First-principles data

r²SCAN run on Sr2OS [R-3m] finished: calculated electronic band gap = 2.8 eV
HSE06+D3(BJ) run on SnZr2S2Se4 [P3m1] finished: calculated electronic band gap = 0.7 eV
AM05 run on Ti2MgO5 [Cmcm] finished: calculated electronic band gap = 2.7 eV; vs observed: band gap = 3.4 eV (pseudobrookite)
HISS+SOC run on NbAs [I41md], -1.2% biaxial strain in the (100) plane finished: calculated electronic band gap = 0.0 eV; vs observed: unstrained NbAs (I41md): band gap = 0 eV (metallic, no gap)
r²SCAN run on Pd2Nb [Cmcm] finished: calculated electronic band gap = 0.0 eV
HSE06+D3(BJ) run on Th3Se3H3IBr2 [Cm] finished: calculated electronic band gap = 3.5 eV
GGA-PBEsol run on CuSr [Cmcm] finished: calculated electronic band gap = 0.0 eV
HISS run on Ti4CuAg [P4/mmm] finished: calculated electronic band gap = 0.0 eV
DSH run on K2SbO3F [I4mm] finished: calculated electronic band gap = 5.1 eV
HSE run on Zr2Li4Se3S3 [Cm] finished: calculated electronic band gap = 1.7 eV
HSE run on YC2 [C2/m] finished: calculated electronic band gap = 0.0 eV; vs observed: YC2 (I4/mmm): band gap = 0 eV (a metal, no gap)
LDA run on Al4CdP4Te [R3m], in the CdAl4P4Se lattice finished: calculated electronic band gap = 0.0 eV